DFT (PBEsol) gives TaNiTi2 [P4/mmm] a compression modulus of 162 GPa.

HISS gives Rb2BaThS4 [P2/m] (constrained to the Rb2BaThSe4 lattice) a calculated band-gap energy of 3.60 eV.

OFR2 predicts that BaSnSeTe [Pmm2] has a V/N of 36.0 A^3/atom.

MACE-MPA-0 (machine-learned potential) gives Ni2Cu3Al2 [C2/m] a heat of formation of -0.31 eV/atom.

DFT (PBEsol) predicts that Cu3InSnSe2 [R-3m] has a density of electronic states g(E) within roughly 0.2 eV on either side of the Fermi level of 0.465 states/eV per atom, a modulus of rigidity (Hill average) of 21.29 GPa, an isotropic Young's modulus in the Voigt–Reuss–Hill (VRH) scheme of 56.58 GPa, an elastic stiffness coefficient c11 of 73.26 GPa, an elastic stiffness coefficient c12 of 41.54 GPa and an elastic stiffness coefficient c13 of 38.27 GPa.

WC predicts that InGaAl2N4 [P-42m] has a calculated band-gap energy of 1.84 eV.

HSE06 hybrid DFT predicts that Cu2ZnSiS2Se2 [Fmm2] (at 2 GPa) (remark: without LO-TO splitting) has a highest phonon wavenumber at q = 0 (without LO–TO splitting) of 488 cm-1.

DFT (PBEsol) gives ScTaAl4 [F-43m] a compression modulus of 124 GPa.

rVV10 predicts that SnGe2Sb2Te6 [R3m] (at 4 GPa) has a lowest zone-centre optic mode frequency (negative when imaginary) of 32.27 cm-1.

PET-MAD-S 1.6 (machine-learned potential) gives FrBiBr6 [R-3] an elastic stiffness coefficient c44 of 4.39 GPa, a νH of 0.343, a vL (polycrystal) of 2.099 km/s, a speed of sound (shear waves, polycrystal) of 1.027 km/s and a ΘD (elastic) of 104.4 K.

DFT-LDA gives Ta3Mo2 [I4/mmm] a density of electronic states g(E) within roughly 0.2 eV on either side of the Fermi level of 0.752 states/eV per atom.

DFT (PBEsol) predicts that W2Ti2Ge3Si5 [P4mm] has a room-temperature resistivity of 18.2 micro-ohm cm.

HSE12s predicts that PtAg3 [P4/mmm] has a density of electronic states g(E) within roughly 0.2 eV on either side of the Fermi level of 0.266 states/eV per atom and an average Fermi velocity of 12.14 10⁵ m/s.

PET-OMat-S (machine-learned potential) gives CsRb2TlCl6 [R3] a V/N of 38.9 A^3/atom.

DFT (PBEsol) predicts that Fr2AuCl5 [P4/mmm] (remark: without LO-TO splitting) has a highest phonon wavenumber at q = 0 (without LO–TO splitting) of 279 cm-1.

PET-OMat-S (machine-learned potential) gives InAl4Sb5 [Imm2] a modulus of rigidity (Hill average) of 25.32 GPa, an isotropic Young's modulus in the Voigt–Reuss–Hill (VRH) scheme of 63.99 GPa, a νH of 0.264, a HV (empirical estimate) of 3.823 GPa, a vL (polycrystal) of 4.234 km/s and a speed of sound (shear waves, polycrystal) of 2.398 km/s.

AM05 predicts that Na4HF3 [Pm-3m] has a V/N of 13.0 A^3/atom.

r2SCAN meta-GGA predicts that SnSi7 [P-4m2] (remark: without LO-TO splitting) has a highest phonon wavenumber at q = 0 (without LO–TO splitting) of 494 cm-1.

r2SCAN meta-GGA predicts that GeSi3 [P3m1] has a unit cell dimension a of 3.865 Å, a lattice parameter c of 6.392 Å, a ρ of 3.150 g/cc, a nearest-neighbor distance averaged over all atoms of 2.369 Å, a min. Ge–1NN distance of 2.382 Å and a longest Ge–X distance (X = first-shell neighbor) of 2.414 Å.

DFT (PBEsol) predicts that LaIrGe [I4_1md] has a ρλ product along [001] of 37.35 10⁻¹⁶ Ω m².

r2SCAN meta-GGA gives NaNCO [R-3] a static εr of 3.7.

r2SCAN meta-GGA predicts that fcc Ca [Fm-3m] has a unit cell dimension a of 5.567 Å, a ρ of 1.543 g/cc, a nearest-neighbor distance averaged over all atoms of 3.936 Å, a min. Ca–1NN distance of 3.936 Å and a longest Ca–X distance (X = first-shell neighbor) of 3.936 Å. In the lab, it shows a = 5.588 Å (α, cF4, 298 K) and a density of 1.55 g/cm³ (α, 300 K).

r2SCAN meta-GGA gives NaZn2GaO4 [I-42m] a harmonic mean of the directional hole effective masses of 0.799 m_e and a maximum zone-centre vibrational frequency of the computational cell of 652.8 cm-1.

HSE06 hybrid DFT predicts that InY2Ag [P4/mmm] has a ΘD (elastic) of 259.0 K.

DFT (PBEsol) gives LiLuC2O6 [R-3] (uniaxially strained by +2.4% along [0001]) a V/N of 10.6 A^3/atom.

DFT (PBEsol) gives güggenite (MgCu2O3) (remark: doubtful: a missing or small moment may come from starting with too little spin, or none) a density of electronic states g(E) within roughly 0.4 eV on either side of the Fermi level of 0.352 states/eV per atom.

r2SCAN+D3(BJ)+SOC predicts that CaRh3SnGe [P-6m2] has a V/N of 18.2 A^3/atom.

HSE06 hybrid DFT gives SiS2 [Pna2_1] (remark: without LO-TO splitting) a highest phonon wavenumber at q = 0 (without LO–TO splitting) of 582 cm-1. In experiments on SiS2 (bulk chain structure of edge-sharing tetrahedra, Ibam), the highest zone-centre phonon is 630 cm⁻¹ (Raman).

DFT (PBEsol) gives Sr2CaSbCl3 [P4/mmm] a compression modulus of 31 GPa.

evGW0@r2SCAN predicts that Y2In2GaN5 [R-3m] ((10-10) biaxial strain, ε = -1.5%) has a calculated band-gap energy of 2.10 eV.

SevenNet-l3i5 (machine-learned potential) predicts that GdCuMnGe2 [I-4m2] ((100) biaxial strain, ε = -1.2%) has a V/N of 17.3 A^3/atom.

HSE06 hybrid DFT predicts that CsAu [Fm-3m] has a calculated smallest direct gap of 2.659 eV.